First-principles data

B2 CoAl (Pm-3m), at 1.5 GPa
functional: MEAM (force field)
remark: without LO-TO splitting
maximum zone-center phonon frequency (no LO-TO splitting): 304 cm^-1

hexagonal silica (P6$_2$22), (10$\bar{1}$0) biaxial strain, ε = -3%
functional: HSE06@PBE
computed direct band gap: 7.679 eV
expt.: unstrained SiO2 (P42/mnm): optical gap 8.75 eV (single crystal, 290 K, optical absorption threshold)

VHfSSe3 (P3m1), spins ferromagnetic
functional: DFT (LDA)
density of states within about 0.4 eV of the Fermi energy: 0.478 states/eV per atom
near-E$_F$ spin polarization: 37.20 %
largest on-site spin moment: 0.940 μB

Ga2AlSb3 (Imm2)
functional: SevenNet-l3i5 (machine-learned potential)
B$_0$: 32 GPa

hexagonal close-packed niobium
functional: RPBE
density of states within about 0.2 eV of the Fermi energy: 1.434 states/eV per atom
Fermi velocity averaged over the Fermi surface: 4.602 10⁵ m/s
total energy with respect to the body-centered cubic phase: 287.8 meV atom⁻¹

orthorhombic BTO (Amm2)
functional: PET-OMat-S+D3(BJ) (machine-learned potential)
atomic volume: 13.1 Å³ per atom
expt.: volume 12.85 Å³/atom (diffraction)

monoclinic intermetallic Fe$_3$Co$_2$Ni$_2$ (Cm), (010) biaxial strain, ε = +1.5%
functional: EAM (force field)
atomic volume: 11.6 Å³ per atom

monoclinic Ge1 O8 Si1 Sn2 (Pm), (001) biaxial strain, ε = +0.75%
functional: SevenNet-0+D3(BJ) (machine-learned potential)
atomic volume: 10.6 Å³ per atom

LiZnNbO4 (P4122)
functional: HSE06@PBE
computed direct band gap: 5.061 eV

tetragonal ordered PbS$_{0.2}$Te$_{0.8}$ (I4/mmm), at 1 GPa
functional: DFT-PBE
hole effective mass (harmonic mean over directions): 0.132 m_0

rhombohedral Hg3 Se1 Te4 Zn2 (R3m), (0001) biaxial strain, ε = -1.5%
functional: DFT-PBEsol
atomic volume: 30.1 Å³ per atom

orthorhombic C1 Si1 Ti4 (Imma)
functional: PET-OMAD-S (machine-learned potential)
formation energy per atom: -0.31 eV/atom

hexagonal Ru$_2$B$_3$ (ruthenium boride) (P6$_3$/mmc), (0001) plane strained biaxially by +1%, remaining dimensions unchanged
functional: DFT (LDA)
computed band gap E$_g$: 0.00 eV

hexagonal intermetallic MoRu (P$\bar{6}$m2), at 5 GPa
functional: PET-OMat-S (machine-learned potential)
remark: without LO-TO splitting
maximum zone-center phonon frequency (no LO-TO splitting): 186 cm^-1

trigonal Pt3 Se5 Te1 (P3m1), (0001) biaxial strain, ε = +2.4%
functional: LDA (VWN)
remark: doubtful
density of states within about 0.2 eV of the Fermi energy: 0.359 states/eV per atom

orthorhombic HfNiGe$_2$ (hafnium nickel germanide) (Pmn2$_1$), +2.4% [001] uniaxial strain
functional: DFT-PBEsol
density of states within about 0.2 eV of the Fermi energy: 0.406 states/eV per atom
elastic strain energy: 4.266 meV atom⁻¹
tension-positive uniaxial stress: 3.676 GPa

rhombohedral PdNiSi$_4$ (palladium nickel silicide) (R$\bar{3}$m)
functional: DFT-PBEsol
atomic volume: 14.5 Å³ per atom

L10 NiFe, input structure in space group P4/mmm
functional: DFT-PBEsol
remark: doubtful: it includes the strain energy of another functional's geometry
formation energy per atom: -0.05 eV/atom

trigonal Co3 Ni1 Pb1 Si1 (P3m1)
functional: DFT-PBEsol
net magnetic moment μ: 0.37 μ_B/atom

orthorhombic Ge1 Si1 Ta1 Ti1 (Pmmm), (001) biaxial strain, ε = +2%
functional: DFT-PBE
density of states within about 0.2 eV of the Fermi energy: 0.499 states/eV per atom
elastic strain energy: 7.045 meV atom⁻¹
average in-plane stress (σ$_{xx}$ + σ$_{yy}$)/2 (tensile > 0): 3.429 GPa

molybdenum ditelluride, free-standing 2D crystal, -2% in-plane uniaxial strain perpendicular to the shortest lattice vector
functional: DFT-PBE
lattice parameter along the a axis: 3.516 angstrom
b-axis lattice constant: 6.233 angstrom
nearest-neighbor distance averaged over all atoms: 2.754 angstrom
z$_{max}$ − z$_{min}$ of the atomic positions: 4.180 angstrom
shortest Mo–X distance (X in the first shell): 2.721 angstrom
distance from molybdenum to the furthest atom in its first coordination sphere: 2.850 angstrom

monoclinic bismuth disulfide (C2/m)
functional: r²SCAN+D3(BJ)
atomic volume: 24.0 Å³ per atom

hexagonal NbRu$_4$MoC$_6$ (niobium ruthenium molybdenum carbide) (P$\bar{6}$m2)
functional: DFT-PBE
computed band gap E$_g$: 0.00 eV

orthorhombic intermetallic Ru$_2$Rh (Cmcm), (100) biaxial strain, ε = -3%
functional: WC
density of states within about 0.2 eV of the Fermi energy: 0.813 states/eV per atom

Se1 Te1 W1, free-standing 2D crystal
functional: DFT-PBEsol
remark: doubtful
ionization potential: 4.66 eV

trigonal YLuO$_3$ (yttrium lutetium oxide) (P3m1)
functional: GW (G0W0@PBE)
remark: doubtful: the result may have an error that comes from the set-up or the analysis
computed band gap E$_g$: 4.46 eV

W2Sn2S5Se3 (Cm)
functional: rev-vdW-DF2
formation energy per atom: -0.43 eV/atom

orthorhombic W$_2$MoSi$_6$ (tungsten molybdenum silicide) (C222)
functional: DFT-PBEsol
remark: doubtful
modulus of rigidity (Hill average): 159.0 GPa
Young's modulus E in the Hill approximation: 387.8 GPa
Poisson's ratio (Voigt–Reuss–Hill average): 0.220
polycrystalline longitudinal elastic wave velocity v$_l$: 7.104 km/s
v$_t$ (polycrystal): 4.257 km/s
Debye temperature from elastic constants: 591.9 K

SnPtTe4 (P3m1)
functional: r²SCAN+D3(BJ)
formation energy per atom: -0.28 eV/atom

trigonal Ge1 S1 Se1 (P3m1)
functional: r²SCAN+rVV10
computed direct band gap: 1.014 eV

orthorhombic intermetallic PdAg$_3$ (Cmmm)
functional: DFT (r2SCAN)
remark: doubtful
Fermi velocity averaged over the Fermi surface: 9.455 10⁵ m/s

hexagonal Mo1 S1 Se1 (P$\bar{6}$m2), (0001) plane strained biaxially by +2%, remaining dimensions unchanged
functional: DFT (LDA)
wavenumber of the lowest-lying optical phonon at the Brillouin zone centre (negative if imaginary): 28.75 cm^-1